DFT results

At the spin-polarised G0W0 from HSE06 level, spinel MnFe₂O₄ (Fd3̄m) (start: HSE06) shows a margin from the conduction edge up to the lowest empty d level by G0W0 from HSE06 of 0.00 eV.

According to r2SCAN, ScMnC₂ (P6₃/mmc) has a largest atomic moment of 2.51 μB, a magnetisation of 0.00 T, a size of the spin polarisation at Fermi level of 0.0 % and a lead of parallel spins over the best other order of -9 meV per magnetic atom.

At the r2SCAN level, TiCoBe₄ (Cmmm) shows an energy of formation of -0.21 eV per atom.

According to r2SCAN, CuFe(CO₃)₂ (R3̄) has an energy of formation of -1.31 eV per atom.

At the r2SCAN+U level, TlNiF₅ (C2/c) shows a largest altermagnetic splitting of 0.09 eV, a mean altermagnetic splitting of 0.016 eV and a lead of the best altermagnetic order over the best other of 0.0 meV per magnetic atom.

At the r2SCAN level, Li₂CoS₂ (P4̄m2) shows a largest atomic moment of 2.33 μB, a magnetisation of 0.00 T and a lead of parallel spins over the best other order of -73.7 meV per magnetic atom.

At the r2SCAN+rVV10 level, SnTe (Pnma) shows a density of 6.35 g/cm³ and a cohesive energy of 3.26 eV/atom. In the lab, SnTe (Fm-3m) shows a density of 6.445 g/cm³ (single crystal, 300 K) and a cohesive energy of 568 kJ/mol (heats of formation).

According to r2SCAN, LiMnCoGe (F4̄3m) has a largest atomic moment of 3.48 μB, a magnetisation of 0.74 T, a size of the spin polarisation at Fermi level of 89 % and a lead of parallel spins over the best other order of 44 meV per magnetic atom.

According to r2SCAN, TiCuSi (P6̄2m) has a net moment of 0.00 μB per atom.

At the HSE06 level, MgZnO₂ (R3̄m) shows a net moment of 0.00 μB per atom.

At the r2SCAN+rVV10 (on a learned potential's structures, which DFT didn't relax again where its forces were small, with any size correction from that potential's own relaxations) level, Mg₂PoTe (I4̄2d) (ion: Mg, by: vacancy, directions: 1) shows a migration barrier for Mg by vacancies of 0.64 eV.

At the r2SCAN+U level, LiV₂O₄ (C2/m) shows a volume of 10.5 Å³ per atom. Experiment gives LiV2O4 (Fd-3m) a volume of 10.00 Å³/atom (295 K, diffraction).

At the r2SCAN level, Mg₃NiAs₂ (R3m) (spin polarization neglected) shows a volume of 18.6 Å³ per atom.

At the r2SCAN+U level, NiScO₃ (C2/m) shows a volume of 11.7 Å³ per atom.

According to r2SCAN, TiNb₂Mo (Immm) has an energy of formation of -0.06 eV per atom.

At the r2SCAN level, TlAlF₄ (C2/c) shows an energy of formation of -3.26 eV per atom.

At the r2SCAN level, La₂Mn₃RuSi₄ (C2/m) shows a largest atomic moment of 3.47 μB, a magnetisation of 0.00 T, a size of the spin polarisation at Fermi level of 0.0 % and a lead of parallel spins over the best other order of -174 meV per magnetic atom.

At the PBE level, Bi₂Br₃F₃ (P1) (spin polarization neglected) shows a volume of 26.4 Å³ per atom.

According to PBE, AlPO₄ (Fddd) (compare: structure) has a volume in PBE of 21.43 Å³ per atom and a formation energy in PBE of -2.617 eV per atom. In experiments on AlPO4 (P3121), the volume is 12.89 Å³/atom (diffraction). In experiments on AlPO4 (P3221), the formation enthalpy is -1734 kJ/mol (298.15 K, HF solution calorimetry of Juza et al.).

At the r2SCAN level, Tl2S (P-3m1) shows a density of 7.64 g/cm³, a cohesive energy of 2.80 eV/atom and a states at Fermi level of 0.016 per eV per atom. Experiment gives Tl2S (R-3) a cohesive energy of 2.52 eV per atom (heats of formation). Experiment gives Tl2S (carlinite, R-3) a density of 8.39 g/cm³ (single crystal).

According to PBE, MgSeO4 (Cmcm) has a volume of 12.8 Å³ per atom.

According to r2SCAN+U, ScHf₂V₂F₁₅ (R3c) has a bulk modulus of 9 GPa.

At the r2SCAN level, D019 Fe₃Ga (P6₃/mmc) shows a density of 8.07 g/cm³, an energy above competing phases of 38 meV/atom, a cohesive energy of 4.30 eV/atom and a states at Fermi level of 0.49 per eV per atom.

According to HSE06, RbNaCu₂O₄ (P1̄) has a theoretical least direct gap of 3.02 eV.